We ran DFT-PBE on Si2CGe (R3m) and found that its a is 3.461 angstrom, its lattice parameter c is 17.95 angstrom, its density ρ is 3.767 g/cm^3 and its average nearest-neighbor distance is 2.050 angstrom.
When C-type Lu<sub>2</sub>Si<sub>2</sub>O<sub>7</sub> (lattice parameters set to Sc<sub>2</sub>Si<sub>2</sub>O<sub>7</sub> values) is calculated with DFT-PBEsol, the theoretical minimum direct band gap is 4.985 eV. In the lab, unstrained Lu2Si2O7 (C2/m) shows an optical gap of 7.15 eV (10 K, exciton peak in synchrotron VUV luminescence excitation).
We ran MACE-MPA-0 (machine-learned potential) on RhNiAl2 (P4/mmm) (at 6 GPa) and found that its lowest ω<sub>opt</sub>(Γ) (< 0 if imaginary) is 144.4 1/cm.
We ran DFT (r2SCAN) on Cd3HgSe4 (R-3m) and found that its average volume per atom is 23.2 Å3/atom.